Simulation summary

hafnium tin carbide MAX phase was studied in DFT (PBEsol), where its lattice constant a equals 3.297 Å and its lattice constant c equals 14.403 Å. As measured, it has a = 3.32, c = 14.388 Å. Within r2SCAN+rVV10, Cr2(SO4)3 (R-3) is found to have a lattice constant a of 8.077 Å and a lattice constant c of 21.991 Å. As measured, Cr2(SO4)3 (R-3) has a = 8.124, c = 21.944 Å (diffraction).